We ran vdW-DF-cx on Mo2SSe2Te (P21/m) (+2.4% biaxial strain in the (001) plane, other dimensions held) and found that its hole mass (harmonic mean over directions) is 0.984 m_e. We ran PBE+D3(BJ) on Sb2Te3 (No. 166) (biaxially strained by -4.5% in the (0001) plane) and found that its volume is 30.1 Å³/atom. When unstrained Sb2Te3 (R-3m) is measured, the volume is 31.24 Å³/atom (diffraction). When MoAl2 (P4/mmm) (+1.5% biaxial strain in the (001) plane) is calculated with r2SCAN (remark: without LO-TO splitting), the highest zone-center phonon frequency is 360 cm-1. We ran r2SCAN on InScCdO4 (No. 160) (+3% uniaxial strain parallel to [0001]) and found that its hole mass (harmonic mean over directions) is 2.202 m_e. We ran PET-OMAD-S+D3(BJ) (machine-learned potential) on Cd4Zn2Se3Te3 (Cm) (-2.4% uniaxial strain along [010]) and found that its volume is 27.8 Å³/atom. We ran GLLB-SC on spinel Y2CdS4 (Fd-3m) and found that its hole mass (harmonic mean over directions) is 0.635 m_e. When a two-dimensional (2D) nanosheet of FeI2 is calculated with r2SCAN, the density of states within about 0.2 eV of the Fermi level is 0.962 states/eV per atom, the spin polarisation near the Fermi level is -100 % and the largest spin moment on one atom is 3.519 μB. When ReSSe (P-1) (-1% biaxial strain in the (001) plane) is calculated with LDA (remark: doubtful), the mean electron effective mass is 1.24 m_e.